Crystal, Symmetry, System, Theory, Result, measured
Sn2Ge2SSe3, "Pm, monoclinic", +1.5% shear strain between [001] and [100], rVV10, electron effective mass 0.33 m_e, -
Rb4CuFeF8 (rubidium copper iron fluoride), "I4/mcm, tetragonal", -, r2SCAN, largest spin moment on one atom 3.760 μB, -
MnP-type nickel monosilicide, "Pnma, orthorhombic", -1% biaxial strain in the (001) plane, PBEsol, volume 11.7 Å³/atom, unstrained NiSi (Pnma): volume = 12.10 Å³/atom (diffraction)
PbHg6Se7 (lead mercury selenide), "R3m, rhombohedral", -, PBE+D3, formation energy -0.29 eV/atom, -